## Tl₂In₂IClBr₂ (P4mm, no. 99), -1.2% [110] uniaxial strain
HSE06@PBE results
computed smallest direct gap: 2.069 eV

## GeSi3O8 (P3m1)
HSE06@PBE results
computed smallest direct gap: 6.710 eV

## Sn₂HfTiO₆ (I4mm, no. 107), with the lattice vectors of Pb₂HfTiO₆
RPBE results
computed smallest direct gap: 1.994 eV

## full-Heusler NbFe₂Al (Fm3̄m, no. 225)
HSE results
computed smallest direct gap: 1.253 eV

## PbSbAsO₆ (P312, no. 149), (0001) biaxial strain, ε = -1%
GGA-PBE results
computed smallest direct gap: 2.558 eV

## BeCd₂HgSe₄ (Pmm2, no. 25)
HSE06@PBE results
computed smallest direct gap: 1.324 eV

## CsCl-type RbI (Pm-3m)
r2SCANh results
computed smallest direct gap: 5.123 eV
measured: RbI (rocksalt, Fm-3m): band gap = 6.0 eV (80 K, direct, Γ15(3/2)-Γ1 interband threshold, optical absorption)

## NaCl-type LiH, ε = +3% along [110], all other strain components zero
GW (G0W0 from PBE) results
computed smallest direct gap: 4.818 eV

## 4H-SiC (P63mc), +1.5% biaxial strain in the (0001) plane
GFN1-xTB (tight binding) results
computed smallest direct gap: 3.136 eV
measured: unstrained SiC (3C, F-43m): smallest direct gap = 6.0 eV (298 K)

## Na2Hf3Cl8 (R3m), +4.5% biaxial strain in the (11-20) plane, other dimensions held
r²SCAN results
computed smallest direct gap: 0.614 eV

## cubic perovskite CsCdF3 (Pm-3m)
GW (G0W0 from PBE) results
computed smallest direct gap: 7.415 eV

## Ga3AlN4 (Cm), Cm order with 29% unlike pairs
PBE0@PBE results
computed smallest direct gap: 3.939 eV
measured: Ga3AlN4 (alloy, P63mc): band gap = 3.95 eV (film, 106 nm, 300 K, spectroscopic ellipsometry)